Te substituting for S (site 2 of 2) in Y8C3NS4 (space group R-3m, No. 166) (1-in-8 replacement) was studied in r²SCAN, where its lattice constant a equals 7.435 Å, its lattice constant c equals 19.16 Å, its mean distance from the doped site to its 6 nearest neighbours equals 2.937 Å and its change in volume per atom equals 2.413 %.
A 2D slab of Al3B5N5P3 (space group Cm, No. 8) (1 ML) was studied in mTASK, where its calculated band gap equals 1.32 eV.
FeHgO (100) (space group C2/m, No. 12) (slab thickness = 4.3 Å) was studied in PBEsol+SOC, where its magnetic moment equals 1.00 μB per atom.
A 2D slab of InSiS3 was studied in r²SCAN, where its calculated widest gap near the Fermi level equals 1.842 eV and its calculated gap between filled and empty levels equals 1.842 eV.
Within BLYP, the (001) surface of CuTeSe (space group P213) (6.3 Å film) (remark: doubtful: it includes the strain energy of another functional's geometry) is found to have a surface energy of -0.11 J/m².
A neutral Nb vacancy in NbIn (space group I4/mmm, No. 139) (24-atom supercell, Nb-rich conditions) was studied in PET-OMat-S (machine-learned potential), where its formation energy equals 1.43 eV.
Y substituting for La (site 2 of 3) in La2O3 (space group R-3, No. 148) (1-in-12 replacement) was studied in WC (remark: doubtful: it includes the strain energy of another functional's geometry), where its substitution energy equals -0.45 eV.
Within HSE, V2AlN (11-20) (space group R-3m, No. 166) (slab thickness = 5.7 Å) (remark: doubtful: it includes the strain energy of another functional's geometry) is found to have a surface energy of 2.23 J/m².
BaCd2N2 (space group P-3m1, No. 164) was studied in N12, where its volume equals 17.7 Å³ per atom.
The (100) surface of V9Ir (space group C2/m) (18.0 Å film) was studied in GGA-PBEsol, where its work function equals 3.90 eV.
V12Ge3As (space group Fm-3, No. 202) was studied in PET-OMat-S (machine-learned potential), where its formation energy equals -0.36 eV per atom.
Ta3NbC (110) (space group C2/m, No. 12) (slab thickness = 9.4 Å) was studied in PET-OMat-S (machine-learned potential), where its surface energy equals 2.84 J/m².
Within LDA, Ge substituting for Si in ZnSiO3 ilmenite (1-in-8 replacement) is found to have a calculated widest gap near the Fermi level of 3.717 eV and a calculated gap between filled and empty levels of 3.717 eV.
Sn substituting for vanadium in CV2 (space group P-3m1, No. 164) (1-in-18 replacement) was studied in vdW-DF-cx (remark: doubtful: it includes the strain energy of another functional's geometry), where its substitution energy equals 3.34 eV.
Cd substituting for Ag (14-fold site) in Ca2ScAg3 (space group P4/mmm, No. 123) (1-in-12 replacement) was studied in r2SCAN+D3(BJ)-ATM, where its density of states within about 0.4 eV of the Fermi level equals 0.690 states/eV per atom.
Zr5Sc3Fe2Co6 (space group C2, No. 5) was studied in GGA-PBEsol (remark: doubtful: it relaxed to a cell whose proportions differ from the given one's by over 8%), where its magnetic moment equals 0.20 μB per atom.
Within r²SCAN, La3Al4Ge2 (010) (space group C2/m, No. 12) (slab thickness = 6.5 Å) is found to have a calculated band gap of 0.00 eV.
Rb2TiBr4Cl2 (space group I4/mmm, No. 139) was studied in rSCAN (remark: doubtful: it includes the strain energy of another functional's geometry), where its energy of mixing from Rb2TiBr6 and Rb2TiCl6 in the Fm-3m structure equals 2.726 meV/atom.
Within GGA-PBEsol, Ta substituting for Ti in Ti2ZnN (space group P63/mmc) (1 in 16) is found to have a density of states within about 0.4 eV of the Fermi level of 0.533 states/eV per atom.
Within PET-OMAD-S (machine-learned potential), RbMgSb (space group P4/nmm, No. 129) is found to have a lowest optical phonon at the zone centre (negative if imaginary) of 62.69 cm⁻¹.
Within HSE, a neutral Ge vacancy (next to 8 Nb and 2 W) in Nb4WGe3 (space group C2/c, No. 15) (calculated in a cell of 32 atoms) is found to have a density of states within about 0.4 eV of the Fermi level of 0.434 states/eV per atom.
Within MS1, Mg substituting for Li in LiInP2O7 (space group P21) (1 in 6) is found to have a net spin moment of the cell of 1 μB and a largest spin moment on one atom of 0.502 μB.
Within r²SCAN, Ni substituting for Pt in L12 Pt3In (1-in-24 replacement) is found to have a lattice constant a of 4.004 Å, a mean distance from the doped site to its 12 nearest neighbours of 2.794 Å and a change in volume per atom of -0.747 %.
Experiment gives PrAgSb2 (P4/nmm) an ordered moment of 2.95 μB (for Pr, give or take 0.1, at 1.4 K, by neutron diffraction, on a powder). PrAgSb2 (space group P4/nmm, No. 129) was studied in GGA-PBEsol, where its density of states within about 0.2 eV of the Fermi level equals 2.099 states/eV per atom, its spin polarisation near the Fermi level equals 86.37 % and its largest spin moment on one atom equals 1.971 μB.
Within LDA, a neutral Ag vacancy in CaYAgAl (space group F-43m) (32-atom cell, from the pure elements) (remark: doubtful: it includes the strain energy of another functional's geometry) is found to have a formation energy of 1.35 eV.
Within rev-vdW-DF2, the (0001) surface of Au2Sn3 (space group P63/mmc) (6.6 Å film) is found to have a work function of 4.23 eV.
Within vdW-DF3-opt1, Sn3Te2S2 (space group C2/m, No. 12) is found to have a density of states within about 0.2 eV of the Fermi level of 0.406 states/eV per atom.
The (101) surface of NaPoSe2 (space group I41/amd) (10.7 Å film) was studied in GGA-PBEsol, where its work function equals 3.90 eV.
Within r²SCAN, Sn substituting for Ge in Sc3ZnAl3Ge2 (space group P31m, No. 157) (1-in-6 replacement) is found to have a lattice constant a of 6.855 Å, a lattice constant c of 3.963 Å, a mean distance from the doped site to its 9 nearest neighbours of 2.872 Å and a change in volume per atom of 2.082 %.
YHfCu4 (110) (space group P4/mmm, No. 123) (slab thickness = 9.4 Å) was studied in SG4 (remark: doubtful: it includes the strain energy of another functional's geometry), where its surface energy equals 1.43 J/m².
Within MS1, Pb substituting for Li in LiCa2NTe (space group P4/mmm) (1 in 6) (remark: doubtful: it includes the strain energy of another functional's geometry) is found to have a substitution energy of 2.59 eV.
MgGa5AlN2P5 (space group P1, No. 1) (middle dopant pair) was studied in r²SCAN (remark: doubtful), where its interaction energy of the pair (negative for attraction) equals -0.976 eV.